First-principles data

HSE06 run on wurtzite-stannite Ag2ZnSiS4 finished: unit cell dimension a = 7.384 Å, lattice parameter b = 7.069 Å, lattice parameter c = 6.464 Å, density = 4.306 g/cm³, avg. NN distance rNN = 2.258 Å, separation of the closest pair of atoms = 2.121 Å [experiment: Ag2ZnSiS4 (monoclinic, Pc): density 4.366 g/cm³ (calculated from X-ray cell)]
r²SCAN run on Sc2AlN3 (Pmmn), Zr at the Sc position (site 2 of 2), 1 in 16 finished: unit cell dimension a = 3.062 Å, lattice parameter b = 4.428 Å, lattice parameter c = 9.215 Å, average nearest-neighbor distance at the 6-coordinate dopant site = 2.204 Å, relative change in volume per atom = 0.318 %
PBEsol run on Ag3PSe4 (Pmn2_1) finished: unit cell dimension a = 7.837 Å, lattice parameter b = 7.267 Å, lattice parameter c = 6.539 Å
r²SCAN run on ZrTi3Ge3Si5 (P2) finished: unit cell dimension a = 4.941 Å, lattice parameter b = 8.519 Å, lattice parameter c = 5.020 Å
r²SCAN run on Al3BN2P2 (P3m1) finished: unit cell dimension a = 3.299 Å, lattice parameter c = 11.14 Å, density = 2.874 g/cm³, avg. NN distance rNN = 1.898 Å, separation of the closest pair of atoms = 1.589 Å
r²SCAN run on CdHgS2 (Pna2_1), P at the S position (site 2 of 2), 1 in 16 finished: unit cell dimension a = 7.214 Å, lattice parameter b = 8.327 Å, lattice parameter c = 6.840 Å, average nearest-neighbor distance at the 4-coordinate dopant site = 2.474 Å, relative change in volume per atom = -0.161 %
r²SCAN run on MgCo6P4 (P-6m2) finished: unit cell dimension a = 6.496 Å, lattice parameter c = 3.344 Å [experiment: a = 6.609, c = 3.38 Å (X-ray diffraction)]
r²SCAN run on LaYO3 (P-6m2), N at the O position, 1 in 18 finished: unit cell dimension a = 6.165 Å, lattice parameter c = 3.160 Å, average nearest-neighbor distance at the 4-coordinate dopant site = 2.431 Å, relative change in volume per atom = 0.826 %
r²SCAN run on hcp Mg (P63/mmc), Pb substituting for Mg, 1 in 36 (remark: doubtful: the k-mesh, or the interpolation on it, may be too coarse) finished: unit cell dimension a = 3.186 Å, lattice parameter c = 5.131 Å
r²SCAN run on Nb2IrSi2 (C2/m), Al at the Si position (next to 1 Ir, 7 Nb and 1 Si), 1 in 12 finished: unit cell dimension a = 10.05 Å, lattice parameter b = 3.801 Å, lattice parameter c = 9.185 Å, average nearest-neighbor distance at the 9-coordinate dopant site = 2.710 Å, relative change in volume per atom = 0.615 %
r²SCAN run on Cd2Hg2SeTe3 (Amm2), Sb at the Te position (site 2 of 2), 1 in 12 finished: unit cell dimension a = 4.543 Å, lattice parameter b = 9.147 Å, lattice parameter c = 12.97 Å, average nearest-neighbor distance at the 4-coordinate dopant site = 2.731 Å, relative change in volume per atom = -0.264 %
HSE06 run on Ba2SiSe4 (P2_1/m), Ge at the Si position, 1 in 4 finished: unit cell dimension a = 7.033 Å, lattice parameter b = 7.090 Å, lattice parameter c = 9.216 Å, average nearest-neighbor distance at the 4-coordinate dopant site = 2.346 Å, relative change in volume per atom = 0.617 %